Computed values

According to SCAN, NdS [Fm-3m] (+1.2% uniaxial strain along [001]) has a volume per atom of 24.0 Å3/atom. Experiment gives unstrained NdS (Fm-3m) a volume of 23.03 Å³/atom (diffraction). According to DFT (LDA), a nanosheet of BO$_2$N (+1% uniaxial strain in its plane, at right angles to a shortest lattice vector) has a computed smallest direct gap of 0.314 eV. According to rev-vdW-DF2, WMo3Se3Te5 [P3m1] has a hole effective mass m$_h$* harmonically averaged over directions of 1.037 m0. According to DFT (r2SCAN), Si$_3$Ge$_2$Sn [#156] (+1% biaxial strain in the (0001) plane) has a lattice parameter a of 4.072 Å, a unit-cell parameter c of 9.851 Å, a ρ$_{calc}$ of 4.087 g cm⁻³, a mean nearest-neighbour distance of 2.416 Å, a shortest Si–neighbor distance in the first coordination shell of 2.340 Å and a largest Si–ligand distance in the first coordination shell of 2.536 Å. According to DFT-PBE, yttrium orthoniobate [#14] (-2.4% uniaxial strain along [001]) has a largest Nb–ligand distance in the first coordination shell of 2.057 Å and a mean transverse normal strain of 0.793 %. At the RPBE level, L12 Fe$_3$Pd [#221] (at 3 GPa, started as Pm-3m) shows a DOS near E$_F$ (about ±0.2 eV) of 1.070 states/eV per atom, an avg. Fermi velocity v$_F$ of 2.870 10⁵ m/s, a spin polarization near E$_F$ of -75.40 % and a largest local spin magnetic moment μ$_{spin}$ of 2.715 μB. According to revPBE, Ga3PAs2 [P3m1] (remark: without LO-TO splitting) has an ω$_{max}$(Γ) of 341 cm⁻¹. At the DFT (r2SCAN) level, cubic lead hafnium oxide [#221] (remark: doubtful) shows a ΔH$_f$ of -2.83 eV per atom. According to SevenNet-0 (machine-learned potential), scandium orthoniobate [#65] has a volume per atom of 12.3 Å3/atom. At the DFT-PBE level, Co$_3$Au$_2$Ag$_3$Sn$_4$ [#10] shows a DOS near E$_F$ (about ±0.4 eV) of 0.659 states/eV per atom, a spin polarization near E$_F$ of -35.18 % and a largest local spin magnetic moment μ$_{spin}$ of 0.992 μB. According to optB88-vdW, CdSnSi$_2$O$_6$ [#15] has a hole effective mass m$_h$* harmonically averaged over directions of 1.323 m0. At the DFT-PBEsol level, InGa$_2$N$_3$ [#119] (-1% biaxial strain in the (001) plane) shows a volume per atom of 12.5 Å3/atom. At the DFT-PBEsol level, calcite-type cobalt(II) carbonate (-1.5% uniaxial strain along [0001]) shows a computed band-gap energy of 0.20 eV. According to SevenNet-0 (machine-learned potential), alpha-trimagnesium dibismuthide [#164] has a bulk modulus B of 29 GPa. Experimentally, Mg3Bi2 (P-3m1) has a bulk modulus of 38.4 GPa (resonant ultrasound spectroscopy). At the DFT (r2SCAN) level, ScBi$_2$FeO$_6$ [#146] shows a largest local spin magnetic moment μ$_{spin}$ of 4.092 μB. According to DFT-PBE, KLaHf$_2$O$_6$ [#225] has a lattice parameter a of 8.256 Å, a ρ$_{calc}$ of 7.449 g cm⁻³ and a mean nearest-neighbour distance of 2.235 Å. According to revPBE, Zr4Nb2C3N3 [P3m1] (remark: doubtful: it includes the strain energy of another functional's geometry) has a ΔH$_f$ of -1.13 eV per atom. At the PET-OMat-S (machine-learned potential) level, Cs$_2$Pb$_2$Cl$_3$Br$_3$ [#115] (remark: without LO-TO splitting) shows an ω$_{max}$(Γ) of 199 cm⁻¹. According to PET-OMat-S (machine-learned potential), GeSi$_7$ [#146] has a volume per atom of 18.8 Å3/atom. According to GFN1-xTB (tight binding), Ge$_7$Si$_3$ [#160] (+1% biaxial strain in the (11-20) plane) has a strain-induced change in total energy of 2.047 meV atom⁻¹ and a mean in-plane normal stress in the tension-positive convention of 1.359 GPa. According to DFT-PBEsol, Co$_3$In$_2$Te$_2$ [#166] has a ΔH$_f$ of 0.03 eV per atom. At the GFN1-xTB (tight binding) level, WCo$_2$Ni$_2$Si$_7$ [#160] (+1% biaxial strain in the (0001) plane) (remark: doubtful: it relaxed to a cell whose proportions differ from the given one's by over 8%) shows a volume per atom of 15.7 Å3/atom. According to DFT (r2SCAN), pyrite-type PtBi2 [Pa-3] has a computed band-gap energy of 0.00 eV. When it is measured, the band gap is 0 eV (a metal, no gap). At the SCAN level, a nanosheet of MnNi$_2$Cl$_6$ shows a total magnetic moment per atom of 1.00 μB per atom.